First-principles data

Within PBEsol, ordered AlP₀.₅Sb₀.₅ (space group P4/mmm) is found to have a volume of 19.7 Å^3/atom.
Tl4Ga4SSe7 (space group Pm) (+2% biaxial strain in the (001) plane) was studied in vdW-DF-C09, where its volume equals 28.1 Å^3/atom.
Within PBE+D3(BJ), BiNbTe4 (space group P-6m2) is found to have a volume of 28.0 Å^3/atom.
Within r2SCAN, Ru₅Pt₃ (space group P6̄m2) (-2% biaxial strain in the (0001) plane) is found to have a volume of 13.9 Å^3/atom.
orthorhombic CaBr₂ was studied in PET-OMat-S+D3(BJ) (machine-learned potential), where its volume equals 32.0 Å^3/atom. Experimentally, CaBr2 (Pnnm) has a volume of 32.74 Å³/atom (diffraction).
GeSc2Te4 (space group I-4m2) was studied in MACE-MPA-0 (machine-learned potential), where its volume equals 29.6 Å^3/atom.
Within PBEsol, TaNb5As2P4 (space group Imm2) (-0.5% biaxial strain in the (001) plane) is found to have a volume of 16.0 Å^3/atom.
Within PET-MAD-S 1.6+D3(BJ) (machine-learned potential), LiCuZrS₃ (space group Cmcm) is found to have a volume of 17.8 Å^3/atom.
Within PET-OMat-S+D3(BJ) (machine-learned potential), cubic ZnS is found to have a volume of 19.5 Å^3/atom. Experiment gives ZnS (F-43m) a volume of 19.09 Å³/atom (diffraction).
hexagonal ZnTe (space group P6₃mc) was studied in LDA, where its volume equals 27.3 Å^3/atom. Measurements on it find a volume of 27.59 Å³/atom (diffraction).
Within r2SCAN, InAlO3 (space group P63/mmc) is found to have a volume of 10.9 Å^3/atom.
Within SevenNet-0 (machine-learned potential), Al₂SnO₅ (space group Cmcm) is found to have a volume of 11.3 Å^3/atom.
Mg₆SeTe₅ (space group Cmmm) was studied in PBEsol, where its volume equals 24.9 Å^3/atom.
Within r2SCAN, Hf3Nb2O10 (space group I4/mmm) (+1.2% biaxial strain in the (001) plane) is found to have a volume of 10.7 Å^3/atom.
NiCu₃ (space group Cmmm) (-2.4% biaxial strain in the (100) plane) was studied in PBE, where its volume equals 11.4 Å^3/atom.
Within r2SCAN, B2 ScAg (space group Pm3̄m) is found to have a volume of 19.9 Å^3/atom. Experiment gives it a volume of 19.86 Å³/atom (diffraction).
Within PBE+D3, K2PbZnAs2 (space group P-6m2) is found to have a volume of 31.6 Å^3/atom.
Within r2SCAN+rVV10, SiGe (space group Imm2) is found to have a volume of 21.3 Å^3/atom.
Ca₂BiBr (space group P6̄m2) was studied in PBE, where its volume equals 34.4 Å^3/atom.
Within LDA, Ti₅CN₄ (space group R3̄m) is found to have a volume of 9.2 Å^3/atom.
In2AlAs2P (space group P3m1) (at 3 GPa) was studied in PBEsol, where its volume equals 24.4 Å^3/atom.
Within PBE, Al₂SiO₅ (space group Cmcm) is found to have a volume of 9.6 Å^3/atom. When Al2SiO5 (P-1) is measured, the volume is 9.14 Å³/atom (diffraction).
PdTeSe (space group C2/m) (-1.5% uniaxial strain along [010]) was studied in PBE, where its volume equals 22.7 Å^3/atom.
Within PBEsol, PaCl₄ (space group I4₁/amd) is found to have a volume of 25.7 Å^3/atom. Experiment gives PaCl4 (I41/amd) a volume of 26.25 Å³/atom (diffraction).
wurtzite LiF (-1% biaxial strain in the (0001) plane) was studied in PET-OMAD-S (machine-learned potential), where its volume equals 9.9 Å^3/atom. Measurements on unstrained LiF (Fm-3m) find a volume of 8.17 Å³/atom (diffraction).
rock-salt InN (space group Fm-3m) (at 3 GPa) was studied in PBE, where its volume equals 12.8 Å^3/atom. As measured, InN (P63mc) at ambient pressure has a volume of 15.39 Å³/atom (diffraction).
Within BLYP, In2S3 (space group R-3c) is found to have a volume of 24.8 Å^3/atom. Experimentally, In2S3 (R-3c) has a volume of 21.83 Å³/atom (diffraction).
PtNi2 (space group C2/m) was studied in EAM (force field), where its volume equals 11.8 Å^3/atom.
ordered PbS₀.₅Se₀.₂₅Te₀.₂₅ (space group Pm) (+1.5% biaxial strain in the (100) plane) was studied in rev-vdW-DF2, where its volume equals 30.1 Å^3/atom.
Within PBE, Zr2InS3 (space group P-3m1) (at 0.5 GPa) is found to have a volume of 21.8 Å^3/atom.
TiO2-II (space group Pbcn) was studied in SevenNet-0 (machine-learned potential), where its volume equals 10.5 Å^3/atom. As measured, TiO2 (P42/mnm) has a volume of 10.39 Å³/atom (diffraction).
Within rev-vdW-DF2, ordered MoS₀.₂₅Se₀.₇₅Te (space group Pm) (-2.4% uniaxial strain along [010]) is found to have a volume of 22.4 Å^3/atom.